Computed values

Ir-Au compound Ir₃Au₅ (P4/mmm) by SevenNet-l3i5 (machine-learned potential) (remark: without LO-TO splitting) => highest-frequency Γ mode without LO–TO splitting 186 cm-1
1T-hafnium(IV) sulfide, uniaxial [0001] strain of -2% by CHGNet 0.3.0+D3(BJ) (machine-learned potential) => atomic volume 21.6 Å3/atom
strontium magnesium phosphide (SrMg₅P₄) (P3̄m1), strained +2.25% in shear between [112̄0] and [0001] by r2SCAN meta-GGA => theoretical direct gap Eg,dir 2.366 eV
Cr-Pt-Ag compound CrPt₄Ag₃ (I4/mmm) by MACE-MPA-0 (machine-learned potential) => minimum optical phonon frequency ω_min at the Γ point (imaginary modes negative) 63.90 cm-1
La-Sn-Al compound La₁₂Sn₃Al (P4/mmm), same cell size and shape as La₁₂Zn₃Al by HSE12+SOC => density of states within about 0.4 eV of the Fermi energy 0.926 states/eV per atom
Cs2VI5Br (I4mm) by DFT-LDA (remark: doubtful: it includes the strain energy of another functional's geometry) => formation energy per atom -1.48 eV atom⁻¹
CdAl₄Sb₄S (R3m) by HSE06 hybrid DFT => electron band mass 0.17 m0
Sc-Mn-Co compound Sc₂MnCo₃ (Cmmm) by optB88-vdW => density of states within about 0.2 eV of the Fermi energy 0.456 states/eV per atom, spin polarisation in the vicinity of the Fermi level 51.11 %, max. atomic spin moment ms 2.865 μ_B
alpha-elemental tin by PET-OMat-S (machine-learned potential) => atomic volume 36.8 Å3/atom [experiment: volume 34.19 Å³/atom (diffraction)]
Pt-Sn compound Pt₃Sn (Pmmn) by BLYP => density of states within about 0.2 eV of the Fermi energy 0.424 states/eV per atom
ordered Zn₀.₂₅Mg₀.₇₅S (P4̄3m) by MACE-MPA-0 (machine-learned potential) => formation energy per atom -1.13 eV atom⁻¹
NiCo6Ag (P4/mmm), at 9 GPa by r2SCAN meta-GGA => unit-cell parameter a 3.550 Å, lattice constant c 7.065 Å, calculated density 9.701 g/cc, mean nearest-neighbour (NN) spacing 2.452 Å, shortest bond length from Ag to its first coordination sphere 2.510 Å, largest Ag–ligand distance in the first coordination shell 2.578 Å
KLaZrSnO₆ (I4̄), (110) biaxial strain, ε = -1% by r2SCAN+rVV10 => theoretical band gap 4.54 eV
ordered Sn₀.₁₈₇₅Ge₀.₇₅Si₀.₀₆₂₅ (R3m) by GGA-PBEsol => atomic volume 24.8 Å3/atom
ordered Ga₀.₈Al₀.₂As₀.₄Sb₀.₆ (Imm2), (100) biaxial strain, ε = -2% by PET-OMAD-S (machine-learned potential) => atomic volume 25.5 Å3/atom
C₈H₃₂B₆CrO₂ (P2₁/c), at 4.5 gigapascals by HSE06 hybrid DFT (remark: not the ground state; doubtful: the run may have ended in a false, metastable or unconverged electronic or spin state) => net magnetic moment μ 0.04 μB/atom
ScTiFe2C (P4/mmm) by GGA-PBEsol => minimum optical phonon frequency ω_min at the Γ point (imaginary modes negative) 114.7 cm-1
Sr₂CuSb₂O₈ (C2/m) by r2SCAN meta-GGA => atomic volume 17.1 Å3/atom
C49 zirconium disilicide, at 20 gigapascals by GGA-PBEsol => density of states within about 0.2 eV of the Fermi energy 0.180 states/eV per atom
Ti₄PbC₂Se (P6̄m2), same cell size and shape as Zr₄PbC₂Se by GGA-PBEsol => density of states within about 0.2 eV of the Fermi energy 0.548 states/eV per atom
potassium thallium bromide (KTlBr₂) (R3̄m) by SevenNet-0 (machine-learned potential) => elastic stiffness coefficient c44 8.71 GPa, Hill-averaged Poisson ratio 0.296, polycrystalline longitudinal elastic wave velocity vl 2.179 km/s, polycrystalline shear wave velocity 1.172 km/s, θD^el 115.6 K
Ru-Co-Pd-Pt compound Ru₅CoPd₃Pt (Pmm2) by MACE-MPA-0 (machine-learned potential) => atomic volume 14.1 Å3/atom
Cs-Na-Tl-Bi compound CsNaTlBi (R3m) by optB86b-vdW => electron band mass 0.32 m0
GeSiC (I-4m2), +1.5% biaxial strain in the (001) plane by r2SCAN meta-GGA => atomic volume 14.3 Å3/atom